Simulation summary

- Ca3PbF8 (Cmmm), +3% biaxial strain in the (001) plane: PBE E_strain 8.329 meV atom⁻¹, direction-averaged in-plane stress σ_ip (positive for tension) 3.080 GPa
- VSiC2 (R3m): PBE heat of formation 0.05 eV/atom
- trirutile-type magnesium tantalate, +1.6% [001] uniaxial strain: PBEsol (remark: doubtful: the k-points may have missed a band edge, or a crossing of bands) effective mass of electrons 1.36 m_e
- α-silicon nitride: HSE06@PBE calculated smallest valence-to-conduction band gap at the same k-point 6.193 eV; vs expt.: optical gap = 5.6 eV (powder, diffuse reflectance edge)
- purpurite (manganic phosphate): r2SCAN net magnetization 0.67 μB per atom
- WSSe, isolated sheet: PBE (remark: doubtful: it includes the strain energy of another functional's geometry) heat of formation -0.69 eV/atom
- MnPtCo₆ (P4/mmm, tetragonal): PBEsol (remark: not the ground state; doubtful) D(E) averaged from about 0.2 eV below to about 0.2 eV above E_F 1.530 states/eV per atom, spin polarization near the Fermi level -22.62 %
- Ti₃TaSi₄ (Pmmm, orthorhombic), -3.6% [001] uniaxial strain: PBEsol lattice parameter along the a axis 3.617 Å, unit-cell parameter b 4.384 Å, lattice parameter c 7.283 Å, ρ_calc 6.282 g/cm3, ⟨d_NN⟩ 2.558 Å, minimum distance from Ta to its nearest neighbors 2.595 Å
- Ca₂Zr₂Ni₃O₈ (I4/mmm, tetragonal): MACE-MPA-0 (machine-learned potential) (remark: without LO-TO splitting) highest-frequency Γ mode without LO–TO splitting 516 cm^-1
- GeSi2O6 (C2): PET-OMAD-S (machine-learned potential) volume per atom 13.1 A^3/atom
- alpha-quartz germania, at 1.5 GPa: PBEsol calculated smallest valence-to-conduction band gap at the same k-point 3.440 eV; vs expt.: GeO2 (hexagonal, quartz type, P3121) at ambient pressure: band gap = 6.6 eV
- Ga7P2As5 (R3m): PBE heat of formation -0.36 eV/atom
- Pb₃Hf₂S₇ (I4/mmm, tetragonal): PBEsol ρ_calc 6.901 g/cm3, ⟨d_NN⟩ 2.589 Å, lattice parameter along the a axis 4.901 Å, lattice parameter c 24.11 Å, mean distance between the hafnium site and the 6 closest atoms 2.465 Å
- ScY₂Al₂N₅ (R3m, rhombohedral), in the ScIn₂Al₂N₅ lattice: PBEsol (remark: doubtful) harmonic mean of the directional hole effective masses 2.612 m_e
- Li2Ga2Se3Te (P3m1): PBE+D3(BJ) (remark: without LO-TO splitting) highest-frequency Γ mode without LO–TO splitting 415 cm^-1
- Ga₂AlAs₃ (I4̄m2, tetragonal), +3% [110] uniaxial strain: TPSS E_strain 4.938 meV atom⁻¹, uniaxial stress σ (positive in tension) 2.386 GPa
- MgZn₂ (C2/c, monoclinic): PET-OMAD-S (machine-learned potential) heat of formation -0.04 eV/atom; vs expt.: MgZn2 (ε): formation enthalpy = -32.7 kJ/mol
- NiAs-type manganese(II) selenide, ε_biax = -1% in the (0001) plane: PBE0 (remark: doubtful: the step to a band edge, which was taken from another method's bands, may not hold here) calculated smallest valence-to-conduction band gap at the same k-point 3.171 eV; vs expt.: MnSe (F-43m): band gap = 3.4 eV (film)
- theta-iron carbide, +2% [001] uniaxial strain: PBE D(E) averaged from about 0.4 eV below to about 0.4 eV above E_F 0.859 states/eV per atom, spin polarization near the Fermi level -21.86 %, highest spin moment of any atom 2.000 μB, E_strain 2.290 meV atom⁻¹, uniaxial stress σ (positive in tension) 4.107 GPa
- Na2CaNI (P4/mmm), -3% uniaxial strain along [100]: PBE (remark: doubtful: the gap is so narrow that the bands may be crossed or inverted) calculated E_gap 0.03 eV
- NaCl-type neodymium monoxide: PBEsol (remark: doubtful) D(E) averaged from about 0.2 eV below to about 0.2 eV above E_F 2.951 states/eV per atom, spin polarization near the Fermi level 90.84 %
- TiGeO4 (P-421m): SevenNet-l3i5 (machine-learned potential) heat of formation -2.28 eV/atom
- Rb2ClBr (P4/mmm), +3% biaxial strain in the (001) plane, other dimensions held: PBEsol average electronic part of the relative permittivity 2.673, long-wavelength refractive index n_∞ averaged over polarisation directions 1.635, linear birefringence (e-ray index minus o-ray index) -0.009
- cubic STO (Pm3̄m, cubic): HSE06 calculated E_gap 3.32 eV; vs expt.: band gap = 3.2 eV (cubic perovskite)
- Ge₂SeTe (P4/mmm, tetragonal): MACE-MPA-0 (machine-learned potential) wavenumber of the lowest-lying optical phonon at the Brillouin zone centre (negative if imaginary) -110.6 cm^-1
- zinc-blende GaSb (F-43m): HSE06 calculated smallest valence-to-conduction band gap at the same k-point 0.682 eV; vs expt.: band gap = 0.67 eV
- Pd₄Ni₃ (R3̄m, rhombohedral), non-spin-polarized: PW91 (remark: doubtful) D(E) averaged from about 0.4 eV below to about 0.4 eV above E_F 1.889 states/eV per atom
- BN (P-6m2): rev-vdW-DF2 C33 36.20 GPa, C44 6.19 GPa
- Sn₃Ge₃Si₄ (Imm2, orthorhombic), +0.75% [010] uniaxial strain: SevenNet-0 (machine-learned potential) E_strain 0.241 meV atom⁻¹, uniaxial stress σ (positive in tension) 0.395 GPa
- BaHfO₂S (P4/mmm, tetragonal): SevenNet-0 (machine-learned potential) Voigt–Reuss–Hill shear modulus 70.77 GPa, modulus of elasticity (Hill average) 181.4 GPa, C11 267.9 GPa, C12 128.2 GPa, C13 61.29 GPa, C33 228.8 GPa
- tantalum phosphide (P6₃/mmc, hexagonal), at 7.5 GPa: MACE-MPA-0 (machine-learned potential) wavenumber of the lowest-lying optical phonon at the Brillouin zone centre (negative if imaginary) 108.7 cm^-1
- tungsten mononitride (P6₃mc, hexagonal), at 8 GPa: r2SCAN (remark: doubtful: it includes the strain energy of another functional's geometry) enthalpy per atom referenced to the WC-type polymorph 93.67 meV atom⁻¹